Calculated properties

kesterite Cu2ZnSnSe4 (#82)
functional: DFT-r2SCAN
volume: 23.1 Å³/atom
experiment: Cu2ZnSnSe4 (I-42m): volume 22.93 Å³/atom (diffraction)

CaV2O6 (#162)
functional: DFT-r2SCAN
volume: 11.8 Å³/atom

pyrite-type CoPS
functional: DFT-PBEsol
volume: 12.7 Å³/atom

CuGaSi2O6 (#146), biaxially strained by -1% in the (0001) plane
functional: DFT-HSE06
volume: 8.8 Å³/atom

HfZrMo4O16 (#12), +2% axial strain in the [100] direction
functional: DFT-PBEsol
volume: 16.7 Å³/atom

NiAuPd3Ga (#187)
functional: PET-OMat-S (machine-learned potential)
volume: 15.2 Å³/atom

RhCo5Ni4 (#156)
functional: DFT-PBEsol
volume: 10.8 Å³/atom

In4S2Se3Te (#6), 4.5 GPa
functional: rev-vdW-DF2
volume: 23.9 Å³/atom

FePt (#166)
functional: DFT-r2SCAN
volume: 14.0 Å³/atom
experiment: FePt (P4/mmm): volume 13.80 Å³/atom (diffraction)

Ca2CdPBi (Cmc21)
functional: DFT-PBEsol
volume: 26.2 Å³/atom

Co3Pt (#139), -1.5% axial strain in the [001] direction
functional: MEAM (force field)
volume: 12.5 Å³/atom

CaTi2O4 (#63)
functional: DFT-PBEsol
volume: 10.5 Å³/atom
experiment: volume 10.87 Å³/atom (diffraction)

MgRuIn (Amm2), -2.4% biaxial strain in the (001) plane
functional: DFT-HSE06
volume: 16.4 Å³/atom

Al6BAs7 (#160)
functional: PET-MAD-S 1.6 (machine-learned potential)
volume: 21.6 Å³/atom

InGa6Sb5As2 (#160)
functional: DFT-PBEsol
volume: 27.7 Å³/atom

Mg3PdGa3Sn2 (#189)
functional: DFT-r2SCAN
volume: 20.1 Å³/atom

Ni5GaAs (P4/mmm)
functional: DFT (LDA)
volume: 11.5 Å³/atom

Re3Si (#225)
functional: SevenNet-l3i5 (machine-learned potential)
volume: 14.2 Å³/atom

Yb2CN2Cl2 (C2/m)
functional: DFT-r2SCAN
volume: 17.2 Å³/atom

Hf2SnGeO8 (Pmmm)
functional: DFT-PBEsol
volume: 11.6 Å³/atom

rhombohedral USrO4
functional: optB88-vdW
volume: 13.9 Å³/atom

Co2CuIn2 (#139)
functional: PET-OMat-S (machine-learned potential)
volume: 15.3 Å³/atom

ZnSb2O6 (#162)
functional: DFT (LDA)
volume: 11.1 Å³/atom
experiment: ZnSb2O6 (P42/mnm): volume 11.19 Å³/atom (diffraction)

CBr4 (C2/c), at 8 GPa
functional: DFT (LDA)
volume: 20.1 Å³/atom

BAs (#136)
functional: GFN1-xTB (tight binding)
volume: 13.9 Å³/atom
experiment: BAs (F-43m): volume 13.63 Å³/atom (diffraction)

Ca3Fe2O5Br2 (#139)
functional: DFT-PBEsol
remark: doubtful
volume: 15.0 Å³/atom

MgPd2Ag (#123)
functional: r2SCAN+D3(BJ)
volume: 15.5 Å³/atom

CaZrSi2O7 (C2)
functional: DFT-HSE06
volume: 12.4 Å³/atom
experiment: volume 12.38 Å³/atom (diffraction)

Ti4Nb4W4CoCu3 (#215)
functional: MACE-MPA-0 (machine-learned potential)
volume: 15.6 Å³/atom

Ti5Ge2Si3 (#10), 1.5 GPa
functional: DFT-r2SCAN
volume: 14.7 Å³/atom

Ba2SnO2S2 (P21/m)
functional: DFT-r2SCAN
volume: 23.7 Å³/atom

V2W2Mo3 (C2/m), -2.25% biaxial strain in the (001) plane
functional: PET-OMAD-S (machine-learned potential)
volume: 14.4 Å³/atom